Simulation summary

[PBE+D3(BJ)] Bi2Sb4Te9 (C2/m), sheet, 2 layers: ionization potential (IP) = 4.76 eV
[GGA-PBE] olivine-type Mg2SnS4, Au-for-Mg substitution (Au_Mg) (site 1 of 2), 1 in 8: lattice parameter a = 13.04 angstrom, b = 7.648 angstrom, unit-cell edge length c = 6.304 angstrom, average nearest-neighbor distance at the 6-coordinate dopant site = 2.704 angstrom, ΔV_atom/V_atom = 0.771 %
[MACE-MPA-0 (machine-learned potential)] B2TaNbO8 (I-4m2, #119): atomic volume = 9.1 Å³/atom
[GFN1-xTB (tight binding)] cubic diamond (C): atomic volume = 5.6 Å³/atom; vs experimental value: volume 5.67 Å³/atom (313 K, diffraction)
[GGA-PBEsol] CoAgAl2 (P4/mmm, #123), under -3% of biaxial strain in the (001) plane (on the ordered crystal's own axes): electronic density of states near the Fermi level (within about 0.4 eV) = 0.405 states/eV per atom, spin polarization ratio near the Fermi energy = 11.07 %, maximum site-projected spin moment = 0.362 μB
[DFT-LDA] Ge2SiC (R3m, #160): electronic density of states near the Fermi level (within about 0.4 eV) = 0.134 states/eV per atom
[PW91] SnC (P63mc, #186), Ga-for-Sn substitution (Ga_Sn) (site 1 of 3), 4.17% Ga: theoretical widest DOS gap near the Fermi level E_F = 0.657 eV, theoretical ε(lowest unoccupied) − ε(highest occupied) = 0.000 eV
[GGA-PBE] (0001)-oriented α-quartz SiO2 surface (P3221, #154), 11.0 Å film: theoretical smallest valence-to-conduction band gap at the same k-point = 3.661 eV; vs experimental value: bulk SiO2 (P42/mnm): optical gap 8.75 eV (single crystal, 290 K, optical absorption threshold)